Simulation summary

compound, symmetry, case, theory, remark, result, experimental value
Mn-Pt-Ni compound MnPtNi6, #225, -, PET-OMat-S (machine-learned potential), -, wavenumber of the lowest-lying optical phonon at the Brillouin zone centre (negative if imaginary) 103.8 1/cm, -
PbSi6C5Ge2, #160, -, DFT-PBEsol, -, formation enthalpy 0.37 eV/atom, -
vanadium platinum selenide (VPtSe4), #10, at 1 gigapascals, PBE+D3(BJ), -, unit-cell edge length a 5.294 Å; lattice parameter b 3.558 Å; unit-cell parameter c 6.271 Å; ρ 7.900 g/cm³; mean nearest-neighbor separation 2.500 Å; average V-site bond length (6 nearest neighbors) 2.503 Å, -
ruthenium platinum nickel germanide (RuPtNi2Ge4), #6, -, DFT-PBE, doubtful: it includes the strain energy of another functional's geometry, formation enthalpy -0.28 eV/atom, -
B82 Ni2In, -, at 6 gigapascals, RPBE, doubtful, DOS within ~0.2 eV of E_F 0.631 states/eV per atom, -
hafnium tin oxide (HfSn3O8), #65, -1.5% (001) biaxial strain, GW (G0W0 from PBE), -, calculated energy band gap 3.16 eV, -
Ga3Sn, Cm, -, DFT-PBEsol, -, V/N 21.7 A^3/atom, -
CdIn2HfO6, P-6m2, -, DFT-PBEsol, -, DOS within ~0.2 eV of E_F 0.109 states/eV per atom, -
Au-Cu-Sn compound AuCuSn2, #164, "+3.6% uniaxial deformation along [0001], cell otherwise fixed", DFT-PBEsol, -, DOS within ~0.2 eV of E_F 0.342 states/eV per atom; mean carrier speed at the Fermi energy 11.17 10⁵ m/s; strain energy 12.49 meV/atom, -
cesium silver aluminum fluoride (Cs2AgAlF6), #225, -, DFT-PBE, -, CBM effective mass 0.54 mₑ, -
Al2S3, R-3c, -3% biaxial strain in the (0001) plane, DFT-PBE, -, total (electronic + ionic) dielectric constant 14.7, -
indium gallium antimonide (InGa2Sb3), #44, -2% (001) biaxial strain, DFT-PBEsol, -, V/N 29.8 A^3/atom, -
Co-Ni-Al compound CoNiAl2, #123, "+1.5% shear, axes [100] and [001]", DFT-PBE, -, net magnetic moment μ 0.13 μ_B/atom, -
V-Sn compound VSn2, #70, uniaxial [010] strain of +1.6%, DFT-PBEsol, -, longest Sn–neighbour distance in the first coordination sphere 3.536 Å; avg. transverse strain ε_T -0.434 %, -
zirconium platinum sulfide (ZrPtS4), #12, -, rVV10, -, V/N 21.4 A^3/atom, -
tantalum hafnium tungsten carbide (Ta2HfW2C5), #12, -, DFT (LDA), -, DOS within ~0.2 eV of E_F 0.324 states/eV per atom, -
La-Sc-Fe compound LaScFe4, #216, -, DFT-PBEsol, -, calculated energy band gap 0.00 eV, -
zinc-blende cadmium oxide, -, -, PET-OMat-S (machine-learned potential), -, V/N 17.1 A^3/atom, CdO (Fm-3m): volume = 12.94 Å³/atom (diffraction)
ZnO, F-43m, -, MACE-MPA-0 (machine-learned potential), -, energy difference ΔE with respect to the wurtzite phase 4.23 meV/atom, -
hcp Zn, P63/mmc, -, r2SCAN+SOC, -, V/N 14.4 A^3/atom, volume = 15.21 Å³/atom (diffraction)
YInSi2O7, #5, -, HSE06@PBE, -, calculated smallest direct gap 5.227 eV, -
Hf-Cu-Al compound Hf2CuAl3, #8, -2% (001) biaxial strain, PET-MAD-S 1.6 (machine-learned potential), -, strain energy 11.35 meV/atom; half-trace of the in-plane stress tensor (compression negative) -5.599 GPa, -
Sr2ZrHfO6, Pmm2, -, DFT-PBEsol, -, CBM effective mass 0.57 mₑ, -
GeSi3C3Sn, #8, +0.75% (001) biaxial strain, DFT-r2SCAN, -, V/N 14.2 A^3/atom, -
beta-Si3N4, P63/m, -2% biaxial strain in the (0001) plane, DFT-PBEsol, -, V/N 10.2 A^3/atom, unstrained Si3N4 (P63/m): volume = 10.42 Å³/atom (diffraction)
Zr-Al compound ZrAl, #123, uniaxial [001] strain of -0.8%, DFT-r2SCAN, -, unit-cell edge length a 3.045 Å; unit-cell parameter c 4.131 Å; ρ 5.123 g/cm³; mean nearest-neighbor separation 2.984 Å; shortest Zr–X distance (X in the first shell) 2.984 Å; longest Zr–neighbour distance in the first coordination sphere 3.045 Å, unstrained ZrAl (Cmcm): density = 5.022 g/cm³ (X-ray density)
scandium nickel fluoride (ScNiF5), #63, -, PBE+U, -, unit-cell edge length a 3.819 Å; lattice parameter b 10.29 Å; unit-cell parameter c 10.08 Å, -
Ba2LuNbO6, Fm-3m, -, DFT (LDA), -, calculated energy band gap 2.93 eV, -
lead silicide (PbSi11), #156, -, GFN1-xTB (tight binding), -, V/N 23.4 A^3/atom, -
potassium lutetium sulfide, #166, +3% (10-10) biaxial strain, DFT-PBEsol, -, total (electronic + ionic) dielectric constant 13.1, -
GeSe, -, sheet, DFT-PBEsol, -, IP 4.27 eV, -
NiAl5, C2/m, "-4.5% uniaxial strain along [100], other dimensions held", DFT-PBEsol, -, DOS within ~0.2 eV of E_F 0.350 states/eV per atom, -